[LDA] NaBVO4 in I-4, no. 82: magnetization M = 0.14 μ_B/atom
[PET-OMat-S (machine-learned potential)] Mg4RbP2Sb in P4/mmm, no. 123: volume = 27.3 A^3/atom
[optB88-vdW] Cu2Ni3La in P6/mmm, no. 191, +1.2% biaxial strain in the (0001) plane: computed VBM–CBM gap = 0.00 eV [lab value: unstrained Cu2Ni3La (Haucke compound, P6/mmm): band gap = 0 eV (a metal, no gap)]
[PBEsol+SOC] VCo2 in Immm: mean density of states in a window of roughly ±0.2 eV centred on EF = 1.430 states/eV per atom, largest atomic spin magnetic moment = 0.772 μ_B, max. abs. orbital moment on a single atom = 0.038 μ_B
[GGA-PBEsol] BeRb4P2 in R-3m, no. 166: effective mass of electrons = 0.29 mₑ
[r²SCAN] Sr2H3Br in P-3m1, no. 164: low-frequency dielectric constant = 10.6
[r²SCAN] Cu2CdSiS4 in Pmn21, no. 31: lowest Γ-point phonon frequency excluding acoustic modes (imaginary reported as negative) = 51.53 cm-1
[r²SCAN] Hg4Zn2S3Se3 in P3m1, -2.25% biaxial strain in the (0001) plane, other dimensions held: energy relative to the unstrained structure = 10.17 meV/atom, mean in-plane stress σ∥ (positive = tensile) = -2.976 GPa
[LDA] Mg2HgZn2Te5 in R3m: E_f = -0.42 eV per atom
[PET-OMAD-S (machine-learned potential)] ZrPdSn in P63mc (remark: without LO-TO splitting): highest Γ-point phonon frequency = 205 cm-1
[GGA-PBEsol] AuCuGa2O4 in P-6m2: lowest Γ-point phonon frequency excluding acoustic modes (imaginary reported as negative) = 51.62 cm-1, direction-averaged lattice contribution to the thermal conductivity at 300 K = 19.04 W m⁻¹ K⁻¹, lattice contribution to the thermal conductivity normal to the c axis at 300 K = 17.93 W m⁻¹ K⁻¹, phonon thermal conductivity along the c-axis at 300 K = 21.25 W m⁻¹ K⁻¹, lattice thermal conductivity (κxx + κyy + κzz)/3 at 300 K with one isotope per element = 19.27 W m⁻¹ K⁻¹
[r²SCAN] Ba2Li2SbAs in P-6m2, no. 187: crystal density = 4.526 g/cm^3, average nearest-neighbour interatomic distance = 3.006 Å, lattice constant a = 4.774 Å, c lattice constant = 9.022 Å, average Sb-site bond length (3 nearest neighbors) = 2.756 Å
[r²SCAN] AlGa2PtLa in Imm2, no. 44: E_f = -0.95 eV per atom
[GGA-PBEsol] In2MnS2Se2 in P1, no. 1, on the lattice of MnGa2S2Se2: magnetization M = 0.71 μ_B/atom
[GGA-PBEsol] Ni2Co5Mn in I4/mmm, no. 139, on the lattice of MnCo5Pt2: magnetization M = 1.61 μ_B/atom
[r²SCAN] TiWGe2Si2 in F222: mean density of states in a window of roughly ±0.2 eV centred on EF = 0.336 states/eV per atom, unscreened plasma energy averaged over polarisation directions = 3.330 eV, (ρλ)_avg over directions = 21.06 10⁻¹⁶ Ω m²
[r²SCAN] ScZrTaO6 in P42nm: E_f = -3.54 eV per atom
[r²SCAN] PbZnAs2 in R3m, no. 160: crystal density = 6.598 g/cm^3, average nearest-neighbour interatomic distance = 2.545 Å, lattice constant a = 4.216 Å, c lattice constant = 20.72 Å, average Pb-site bond length (4 nearest neighbors) = 2.724 Å
[GGA-PBEsol] CsEuS2 in P63/mmc (remark: without LO-TO splitting): highest Γ-point phonon frequency = 241 cm-1
[GGA-PBEsol] CoAuSn4 in P4/mmm: lowest Γ-point phonon frequency excluding acoustic modes (imaginary reported as negative) = 61.43 cm-1
[PET-OMat-S (machine-learned potential)] ZnMgO2 in P-4m2, no. 115, +1% biaxial strain in the (001) plane: volume = 12.4 A^3/atom
[B3PW91] Ga2Sb2Te5Se in Cm, no. 8, on the lattice of Ga2Al2Te5Se: computed lowest direct bandgap = 1.456 eV
[r²SCAN] Ga3BN2P2 in P-4m2: crystal density = 4.785 g/cm^3, average nearest-neighbour interatomic distance = 1.994 Å, lattice constant a = 3.358 Å, c lattice constant = 9.536 Å, average Ga-site bond length (first coordination sphere) = 1.990 Å
[HSE06+BSE] delafossite AlAgO2 in R-3m, no. 166: binding energy of the lowest Q = 0 exciton = 0.414 eV, energy of the lowest optically active exciton = 3.911 eV, refractive index at λ = 589 nm from the Bethe–Salpeter equation = 2.471
[HSE06] LaSeO3F in P21/m: E_f = -2.47 eV per atom
[GGA-PBEsol] RhZrLiGe in F-43m, no. 216 (remark: without LO-TO splitting): highest Γ-point phonon frequency = 406 cm-1
[HSE06] AlGaPBi in Cc: computed lowest direct bandgap = 1.150 eV
[GGA-PBEsol] B-type Y2O3, +2.25% uniaxial strain along [100] (remark: without LO-TO splitting): highest Γ-point phonon frequency = 597 cm-1 [lab value: unstrained Y2O3 (Ia-3): highest zone-centre phonon = 592 cm⁻¹ (powder, Raman)]
[GGA-PBEsol] CuPbBi in F-43m: volume = 25.0 A^3/atom
[GGA-PBEsol] BaCuAgSnGe in Imm2 (remark: without LO-TO splitting): highest Γ-point phonon frequency = 195 cm-1
[DD-PBE0] AlInBP3 in Cm, no. 8: computed lowest direct bandgap = 1.202 eV
[HSE06] Ga2O3 in R-3, no. 148, on the lattice of Al2O3: computed VBM–CBM gap = 5.96 eV [lab value: unstrained Ga2O3 (C2/m): band gap = 4.98 eV]